{"compound": "(110) tetragonal LiBO2 surface", "system": "8.9 Å film", "method": "PBEsol+D3", "remark": "doubtful: it includes the strain energy of another functional's geometry", "γ_surf [J/m2]": 1.36}
{"compound": "ZnCd2MgS4", "space_group": "Cm", "method": "PET-OMAD-S+D3(BJ) (machine-learned potential)", "minimum optical phonon frequency ω_min at the Γ point (imaginary modes negative) [cm-1]": 44.49}
{"compound": "V2Zr", "space_group": "I4_1/amd", "system": "Ta dopant on a Zr site (Ta_{Zr}), under +2.4% of biaxial strain in the (001) plane, 25% Ta", "method": "LDA (VWN)", "electronic DOS in a window of about ±0.4 eV centered on the Fermi energy [states/eV per atom]": 1.614}
{"compound": "HfCl4", "space_group": "P2/c", "method": "DFT-LDA", "V/N [Å³ per atom]": 24.6, "lab value": "volume 27.35 Å³/atom (diffraction)"}
{"compound": "MgCdTeSe", "space_group": "I212121", "method": "GGA-PBEsol", "formation energy per atom [eV per atom]": -0.73}
{"compound": "(010) ordered Ge0.5Si0.5O2 surface", "space_group": "Cmmm", "system": "12.3 Å film", "method": "PBE+D3(BJ)", "electron affinity χ [eV]": 5.53}
{"compound": "CdSc2Se4", "space_group": "P-42m", "method": "r²SCAN", "computed electronic band gap [eV]": 2.17}
{"compound": "(110) AlGa2As3 surface", "space_group": "Cmc2_1", "system": "11.8 Å film", "method": "PET-OMAD-S (machine-learned potential)", "γ_surf [J/m2]": 0.63}
{"compound": "PbSnSe2Te", "space_group": "R3m", "system": "sheet, 2 layers", "method": "r2SCAN+rVV10+SOC", "electronic DOS in a window of about ±0.2 eV centered on the Fermi energy [states/eV per atom]": 0.363}
{"compound": "ordered Sn0.5Ge0.5", "space_group": "P6_3mc", "method": "LAK", "electronic DOS in a window of about ±0.4 eV centered on the Fermi energy [states/eV per atom]": 0.027}
{"compound": "Mg6As2BiSb", "space_group": "Fmm2", "method": "GGA-PBE", "mean interatomic distance between bismuth and its 6 nearest neighbouring atoms [Å]": 2.934}
{"compound": "rock-salt RbF", "space_group": "Fm-3m", "system": "(001) surface, 17.2 Å film", "method": "GGA-PBE", "γ_surf [J/m2]": 0.15}
{"compound": "(110) zinc-blende CdSe surface", "space_group": "F-43m", "system": "11.0 Å film", "method": "WC", "valence band maximum below the vacuum level [eV]": 5.72, "lab value": "CdSe (wurtzite, P63mc): ionisation energy 6.62 eV ((110) face, photothreshold)"}
{"compound": "MoWTa", "space_group": "I4mm", "system": "neutral H interstitial (H_{i}), 27-atom cell, from the pure elements", "method": "PET-OMAD-S (machine-learned potential)", "E_f [eV]": 0.06}
{"compound": "(110) Zn2La surface", "space_group": "Imma", "system": "9.8 Å film", "method": "GGA-PBEsol", "average nearest-neighbor distance ⟨dNN⟩ [Å]": 2.719, "height difference between the highest and lowest nuclei in the film [Å]": 8.753, "minimum nearest-neighbour distance [Å]": 2.561}
{"compound": "(11-20) ZnSiN2 surface", "space_group": "P3m1", "system": "6.1 Å film", "method": "DFT-LDA", "electron affinity χ [eV]": 4.43}